DFT results

r2SCAN predicts that the calcium gadolinium tin carbide CaGd2SnC [P4/mmm] has a formation enthalpy of -0.62 eV atom⁻¹.

HSE06 gives MgAl2SiAs4 [I-4] a theoretical VBM–CBM gap of 1.80 eV.

r2SCAN+D4 gives nitrate radical [Cmme] a formation enthalpy of 0.01 eV atom⁻¹.

PBE gives huntite-type erbium iron borate [R32] a formation enthalpy of -2.09 eV atom⁻¹.

r2SCAN gives LuLiOF2 [Pca21] a volume per atom of 11.7 Å³ per atom.

r2SCAN predicts that CdMgB2O5 [Pc] has a volume per atom of 10.3 Å³ per atom.

r2SCAN+U gives Ba6Mo2Tc3O18 [R-3m] a volume per atom of 13.6 Å³ per atom.

r2SCAN+U predicts that Cr3O5 [C2/c] has a volume per atom of 9.9 Å³ per atom.

r2SCAN+rVV10 gives rutile-type vanadium(II) fluoride a net spin moment of 0.00 μB/atom.

r2SCAN gives the calcium iron oxide CaFe3O5 [Cmcm] a maximum magnetic moment on an individual atom of 3.61 μ_B, a μ0M of 0.00 T, an abs(P(EF)) of 0.0 % and a ferromagnetic stabilization energy relative to the lowest competing magnetic order of -114 meV per magnetic atom. Experimentally, it has an ordered moment of 4.124 μB (for Fe, 5 K, neutron powder diffraction).

r2SCAN predicts that the rubidium copper iodide RbCuI4 [P42/m] has a crystal density of 4.41 g/cm3, a decomposition energy (negative if stable) of 85 meV/atom and a cohesive energy per atom of 2.22 eV atom⁻¹.

r2SCAN+U predicts that the lithium manganese oxide Li3Mn2O5 [P-1] has a volume per atom of 8.6 Å³ per atom.

r2SCAN predicts that the manganese nickel nitride Mn2Ni2N [P4/mmm] has a crystal density of 7.23 g/cm3, a decomposition energy (negative if stable) of 95 meV/atom, a cohesive energy per atom of 4.40 eV atom⁻¹ and a DOS at EF of 0.40 per eV per atom.

r2SCAN gives the zirconium molybdenum antimonide ZrMoSb4 [Cm] a net spin moment of 0.00 μB/atom.

r2SCAN gives Ba3NiS5 [P63/m] a formation enthalpy of -1.67 eV atom⁻¹.

PBE predicts that Li2IBr [R3] has a net spin moment of 0.00 μB/atom.